We ran r2SCAN+rVV10 on Rb3U3TiS8 (R-3m) and found that its volume is 28 Å³ per atom.

When Ac3MoO6Cl3 (P63/m) is calculated with DFT (r2SCAN), the volume is 17 Å³ per atom.

When BaErMn2O5 (P4/nmm) is calculated with r2SCAN+U, the volume is 13 Å³ per atom.

When monoclinic iron monostannide (No. 12) is calculated with DFT (r2SCAN), the volume is 18 Å³ per atom. In the lab, FeSn (P6/mmm) shows a volume of 18.15 Å³/atom (diffraction).